DFT results

Task: estimate the PBEsol result for tetragonal BaO₆SrTi₂ (P4/mmm) (+1.5% strain applied along the [001] axis).
Answer: lattice constant a 3.927 Å, lattice constant c 7.995 Å, density 5.611 g/cm³, mean distance to the nearest neighbour 2.129 Å, shortest distance from Ba to its first shell of neighbours 2.777 Å and longest distance from Ba to its first shell of neighbours 2.851 Å

Task: estimate the PBEsol result for CuAu-I ordered In₀.₅Ga₀.₅As.
Answer: volume 25 Å³/atom

Task: estimate the PBEsol result for monoclinic ordered Sn₀.₂₅Si₀.₇₅O₂ (C2) (at 3 GPa).
Answer: theoretical band gap 3.4 eV

Task: estimate the PBEsol result for trigonal Cd₃SeTe₂ (P3m1) (-2.4% strain applied along the [0001] axis).
Answer: volume 32 Å³/atom

Q: What does vdW-DF2 give for tetragonal BiGa₂Sb (P4mm)?
A: The theoretical band gap is 0.0 eV.

Task: estimate the PBEsol result for TaW2Nb (F-43m).
Answer: formation energy -0.1 eV/atom

Q: What does PBE give for cubic Ag₂F₆LiSc (Fm-3m) (at 6 GPa) (remark: doubtful)?
A: The hole mass (harmonic mean over directions) is 2.637 m_e.

Task: estimate the PBEsol result for tetragonal Co₃GaGeMn₃ (P4mm).
Answer: net magnetic moment 1.2 μB/atom

Task: estimate the PBEsol result for trigonal GeHf₂O₆ (P-3m1) (remark: without LO-TO splitting).
Answer: highest zone-center phonon frequency 596 cm-1

Task: estimate the SevenNet-l3i5 (machine-learned potential) result for rhombohedral C₂N₃Nb₅ (R-3m).
Answer: volume 11 Å³/atom

Q: What does r2SCAN give for tetragonal CaF₂ (P4₂/mnm) (+2.4% biaxial strain parallel to (001))?
A: The volume is 16 Å³/atom.
Measurements on unstrained CaF2 (Fm-3m) find a volume of 13.59 Å³/atom (diffraction).

Q: What does BLYP give for A15 SiV₃ (Pm-3n) (at 12 GPa) (remark: without LO-TO splitting)?
A: The highest zone-center phonon frequency is 349 cm-1.

Q: What does PBEsol give for trigonal ordered HgS₀.₆₂₅Se₀.₃₇₅ (P3m1) (-0.8% strain applied along the [0001] axis)?
A: The lattice constant a is 4.239 Å, the lattice constant c is 27.47 Å, the density is 7.774 g/cm³, the mean distance to the nearest neighbour is 2.567 Å, the shortest distance from Hg to its first shell of neighbours is 2.538 Å and the longest distance from Hg to its first shell of neighbours is 2.660 Å.

Task: estimate the HSE06@PBE result for rhombohedral MgO₂ (R-3m) (+3.6% shear deformation between [1-100] and [0001]).
Answer: theoretical smallest direct gap 4.547 eV
In experiments on MgO2 (Pa-3), the optical gap is 4.41 eV (nanostructure, UV-Vis absorption).

Q: What does HSEsol give for orthorhombic ordered Si₀.₅Ge₀.₅ (Pmma) (+3% biaxial (010) strain at constant perpendicular cell length)?
A: The theoretical band gap is 0.5 eV.
Measurements on Si0.5Ge0.5 (alloy, amorphous) find an optical gap of 1.43 eV (film, hydrogenated a-Si,Ge:H, about 50 at.% Ge, magnetron sputtered, Tauc plot).

Task: estimate the SevenNet-0 (machine-learned potential) result for monoclinic AlGaO₃ (Cm).
Answer: volume 10 Å³/atom

Q: What does PBEsol give for a sheet of ordered GaSe₀.₅S₀.₅ (remark: doubtful)?
A: The ionization energy is 6.2 eV.

Q: What does PBEsol give for tetragonal FePdPt₂ (P4/mmm) (remark: not the ground state; without LO-TO splitting)?
A: The highest zone-center phonon frequency is 220 cm-1.

Task: estimate the SCAN result for WC-type MoN.
Answer: density of states within about 0.2 eV of the Fermi level 0.523 states/eV per atom and mean Fermi velocity 6.575 10⁵ m/s

Task: estimate the PBEsol result for a sheet of HfS₂Se₂Zr (+2% equibiaxial in-plane strain).
Answer: ionization energy 6.0 eV

Task: estimate the PBEsol result for trigonal Cu₂FI (P3m1).
Answer: lowest optical phonon at the zone centre (negative if imaginary) -112.2 cm⁻¹

Q: What does PBE give for orthorhombic Ge₆NbZr₂ (C222)?
A: The density is 7.436 g/cm³, the mean distance to the nearest neighbour is 2.735 Å, the lattice constant a is 5.103 Å, the lattice constant b is 8.891 Å, the lattice constant c is 7.000 Å and the mean distance from the Zr site to its 10 nearest neighbours is 2.887 Å.

Q: What does PBEsol give for rhombohedral ordered Hf₀.₄Ti₀.₆N (R-3m) (-1% strain applied along the [0001] axis)?
A: The density of states within about 0.2 eV of the Fermi level is 0.369 states/eV per atom, the energy relative to the unstrained cell is 1.264 meV/atom and the uniaxial stress, positive in tension is -3.810 GPa.

Q: What does revPBE give for a sheet of VTe2 (remark: doubtful)?
A: The net magnetic moment is 0.4 μB/atom.